- GaAlB2P4 [P3m1, #156], neutral B on the P site (B_P) (site 2 of 4), 32 atoms per supercell: DFT (PBEsol) largest displacement of a host atom 0.238 Å
- dipotassium tetrachloroplatinate (K2PtCl4) [P4/mmm, #123]: HSE03 calculated largest energy gap near the Fermi level 3.032 eV, calculated gap between the highest occupied and lowest unoccupied levels 3.032 eV
- FeMnO2 [I41/amd, #141], (001) slab, thickness t = 4.5 Å: DFT (PBEsol) net magnetization 2.17 μ_B/atom
- Si7Ge6Sn [Cm, #8]: HSE06 hybrid DFT calculated largest energy gap near the Fermi level 0.657 eV, calculated gap between the highest occupied and lowest unoccupied levels 0.657 eV
- Cu [Fm-3m], (110) surface, 6.3 Å film: DFT-LDA (remark: doubtful: it includes the strain energy of another functional's geometry) surface energy 2.32 J m⁻² [experiment: Cu (Fm-3m): mean surface energy = 1.65 J/m² (solid-vapor)]
- AlGa3As4 [Amm2, #38]: DFT (PBEsol) cell length a 4.025 Å, lattice parameter b 8.047 Å, lattice parameter c 11.37 Å
- rock-salt lead monotelluride, (001) slab, thickness t = 16.1 Å: rev-vdW-DF2 (remark: doubtful: it includes the strain energy of another functional's geometry) surface energy 0.34 J m⁻²
- ScYN2 [P4/mmm, #123], (110) slab, thickness t = 7.1 Å: WC (remark: doubtful: it includes the strain energy of another functional's geometry) surface energy 1.12 J m⁻²
- CuIn2 [C2/m], (010) surface, 8.9 Å film: DFT (PBE) E_vac − EF 3.87 eV
- MoWTe4 [Cm, #8], isolated sheet, 3 layers thick: r2SCAN meta-GGA calculated minimum direct band gap 1.040 eV
- cubic aluminium arsenide: GFN1-xTB (tight binding) volume 21.7 Å3/atom [experiment: volume = 22.67 Å³/atom (diffraction)]
- HgCdSTe [R3m, #160], (11-20) slab, thickness t = 6.5 Å: HSE06 hybrid DFT calculated minimum direct band gap 1.792 eV
- GeSi3 [R-3, #148], neutral Ge-site vacancy (V_Ge), germanium-rich, 32 atoms/cell: r2SCAN meta-GGA (remark: doubtful: it includes the strain energy of another functional's geometry) defect formation energy 2.35 eV
- L12 Pt3Mn [Pm-3m], (111) surface, 6.8 Å film: DFT (PBE) net magnetization 1.16 μ_B/atom
- NiCoFe2 [P4/mmm, #123], (110) slab, thickness t = 6.2 Å: PET-OMat-S (machine-learned potential) surface energy 2.06 J m⁻²
- ZnMgO2 [P3m1, #156], substitutional N on the O site (N_O) (next to 1 Mg and 3 Zn), x_N = 5.56%: r2SCAN meta-GGA cell length a 3.277 Å, lattice parameter c 5.097 Å, mean distance between the dopant and its 4 nearest neighbours 2.002 Å, relative change in volume per atom 0.336 %
- Ga3AsSb2 [P3m1], Te substituting for Sb (site 1 of 2), 1 in 8: DFT (PBE) DOS near EF (about ±0.4 eV) 0.129 states/eV per atom
- Bi2Sb2Se3Te3, substitutional I on the Te site (I_Te) (site 2 of 3) in a sheet, 1 in every 6 substituted: DFT (PBE) (remark: doubtful: it includes the strain energy of another functional's geometry) substitutional energy 0.08 eV
- Ru2BaP2 [I4/mmm, #139], (101) slab, thickness t = 11.4 Å: DFT (PBEsol) mean distance to the closest neighbouring atom 2.497 Å, film thickness t from the outermost nuclear positions 10.19 Å, shortest interatomic distance 2.252 Å
- SnCs2BrI5 [I4mm, #107], neutral Cs-site vacancy (V_Cs), 36 atoms per supercell: r2SCAN meta-GGA mean radial displacement of the defect's first coordination shell (positive outward) 0.056 Å, largest displacement of a host atom 0.221 Å
- InGaAsSb [P3m1], (11-20) surface, 6.6 Å film: PBE+D4 calculated minimum direct band gap 1.070 eV
- molybdenum monophosphide (MoP) [P-6m2, #187], (11-20) slab, thickness t = 8.0 Å: DFT (PBEsol) E_vac − EF 4.61 eV
- Li2Sn5 [P4/mbm], (100) surface, 15.3 Å film: RPBE (remark: doubtful: it includes the strain energy of another functional's geometry) surface energy 0.37 J m⁻²
- TiNbCo4 [F-43m], Zr substituting for Nb, 1 in 4: DFT (PBEsol) (remark: doubtful) cell spin magnetic moment 3.79 μB, maximum spin magnetic moment on a single atom 0.266 μB
- AuAg3Cs4O4 [Fmm2, #42]: PBE+D3(BJ) conduction-band effective mass 0.46 m₀
- niobium(IV) sulfide (NbS2) [P63/mmc, #194], neutral Nb-site vacancy (V_Nb), 24 atoms per supercell: PBE+D3(BJ) mean radial displacement of the defect's first coordination shell (positive outward) 0.011 Å, largest displacement of a host atom 0.062 Å
- MoTiSi2 [Pmn21, #31], (100) slab, thickness t = 4.0 Å: DFT (PBE) E_vac − EF 4.42 eV
- antimony(III) bromide (SbBr3) [C2/m, #12]: HSE06 hybrid DFT calculated band-gap energy 2.85 eV
- SnGeSi10 [P1, #1], neutral interstitial Li (Li_i), 24 atoms per supercell: DFT (PBE) largest displacement of a host atom 0.097 Å
- gallium monophosphide (GaP) [P3m1, #156], substitutional Si on the P site (Si_P), 1 in every 18 substituted: DFT (PBE) (remark: doubtful) cell spin magnetic moment 0.180 μB, maximum spin magnetic moment on a single atom 0.018 μB
- NiLiOS [P3m1, #156], (11-20) slab, thickness t = 6.0 Å: DFT (PBE) DOS near EF (about ±0.2 eV) 0.540 states/eV per atom
- Li2Ca [I4/mmm, #139]: DFT (PBE) DOS near EF (about ±0.2 eV) 0.791 states/eV per atom, ⟨vF⟩ 5.143 10⁵ m/s